NaVI₃ (space group #194) by DFT (PBEsol) (remark: not the ground state) -> volume 34.8 Å³ per atom
YRh₃Ga₂ (space group #191) by HSE06 hybrid DFT -> volume 16.8 Å³ per atom
MgAgGaSe₃ (space group #8) by r2SCAN meta-GGA -> volume 25.4 Å³ per atom
Ag2GaAlO4 (space group Pnnm) by r2SCAN meta-GGA -> volume 11.5 Å³ per atom
RbK₃Na₂P₂ (space group #156) by LC-ωPBE -> volume 30.5 Å³ per atom
VPt₂Se₄Te₂ (space group #12) by rVV10 -> volume 23.8 Å³ per atom
Ti₅VAl₂C₄ (space group #164) by DFT (PBEsol) -> volume 12.1 Å³ per atom
NbMnPt₂ (space group #139) by SevenNet-l3i5 (machine-learned potential) (remark: not the ground state) -> volume 15.5 Å³ per atom
LaNb₂Ru₃ (space group #123), (100) in-plane biaxial strain of +1.6% by DFT (PBEsol) -> volume 17.9 Å³ per atom
Mg₅ZnO₆ (space group #115), at 3 GPa by DFT (PBEsol) -> volume 14.1 Å³ per atom
SnSi₂ (space group #119), at 2 GPa by r2SCAN meta-GGA -> volume 24.0 Å³ per atom
AgInZrSe3 (space group P21/m) by DFT (PBEsol) -> volume 24.0 Å³ per atom
antiperovskite Ca₃SnO by DFT (PBEsol) -> volume 21.8 Å³ per atom [lab value: volume 22.59 Å³/atom (diffraction)]
Zn₂Pd₃PtSi₄ (space group #5) by r2SCAN meta-GGA -> volume 16.0 Å³ per atom
LaIn₂Ge₂ (space group #164) by r²SCAN+SOC -> volume 26.1 Å³ per atom
Nb₂V₃Fe (space group #166), (0001) in-plane biaxial strain of -1.5% by DFT (PBEsol) -> volume 14.0 Å³ per atom